Crystal & Space group & Case & Theory & Remark & Result & experimental value \\
\hline
tetragonal hafnium silicate & I4$_1$/amd & (001)-plane biaxial strain: -3% & OFR2 & - & atomic volume 10.3 Å³ per atom & unstrained HfSiO4 (I41/amd): volume = 10.73 Å³/atom (diffraction) \\
cubic MgLa$_3$O & Pm-3m & - & WC & - & atomic volume 25.9 Å³ per atom & - \\
tetragonal zircon bismuth vanadate & I4$_1$/amd & (001)-plane biaxial strain: +2.25% & HISS & - & atomic volume 14.5 Å³ per atom & unstrained BiVO4 (I41/amd): volume = 14.63 Å³/atom (diffraction) \\
tetragonal FeIrNi & I4mm & - & BLYP & - & magnetization M 0.95 Bohr magnetons per atom & - \\
Si3CSn2 & Imm2 & +1.5% biaxial strain in the (100) plane & r²SCAN & - & electronic DOS in a window of about ±0.2 eV centered on the Fermi energy 0.158 states/eV per atom; strain-induced change in total energy 5.008 meV per atom; mean in-plane normal stress in the tension-positive convention 2.417 GPa & - \\
Ga4AlN5 & R3m & - & r²SCAN & - & atomic volume 11.2 Å³ per atom & - \\
tetragonal HfGeS & P4/nmm & - & PBEsol & - & elastic modulus C$_{33}$ 276.9 GPa; elastic modulus C$_{44}$ 81.31 GPa; polycrystalline Poisson's ratio ν (Hill average) 0.234; longitudinal acoustic velocity (polycrystalline average) 5.282 km s⁻¹; speed of sound (shear waves, polycrystal) 3.111 km s⁻¹; Debye temperature derived from elastic moduli 400.4 K & - \\
In6N5As & P31m & - & r²SCAN & - & E$_{form}$ -0.06 eV per atom & - \\
rhombohedral LiRuF$_6$ & R-3 & - & HSE06 & - & ρ$_{calc}$ 3.349 g cm⁻³; average nearest-neighbor distance 1.877 angstrom; cell length a 5.316 angstrom; lattice constant c 13.49 angstrom; average Ru-site bond length (6 nearest neighbors) 1.853 angstrom & a = 5.074, c = 13.524 Å (299 K, synchrotron powder XRD) \\
cubic Ba$_2$FeInO$_6$ & Fm-3m & - & HSE06 & not the ground state & atomic volume 13.1 Å³ per atom & - \\
L12 CrNi3 & Pm-3m & - & PBEsol & - & atomic volume 10.7 Å³ per atom & - \\
trigonal PbSiTeO$_6$ & P312 & - & mBJ & - & electron effective mass m* 0.58 m₀ & - \\
cubic Cs$_2$SrCdCl$_6$ & Fm-3m & (110)-plane biaxial strain: -0.8% & r²SCAN+D4 & - & strain-induced change in total energy 0.627 meV per atom; mean in-plane normal stress in the tension-positive convention -0.398 GPa & - \\
ZrNi6Al & P4/mmm & -1.5% biaxial strain in the (110) plane & EAM (force field) & - & softest optical mode frequency at q = 0 (negative if unstable) 116.6 cm⁻¹ & - \\
rhombohedral ordered GaP$_{0.125}$As$_{0.75}$Sb$_{0.125}$ & R3m & - & LDA & - & calculated bandgap 0.00 eV & - \\
trigonal Ba$_3$HfZrTiO$_9$ & P3m1 & (0001)-plane biaxial strain: -1% & PBEsol & - & atomic volume 13.6 Å³ per atom & - \\